Calculated properties

1. 1T-HfS2, hafnium-site gadolinium, 1 in 9: HISS computed widest gap in the density of states around E_F 2.008 eV, computed energy gap between occupied and unoccupied states 0.000 eV; vs observed: undoped HfS2 (1T, CdI2-type, P-3m1): band gap = 1.99 eV (300 K, optical absorption)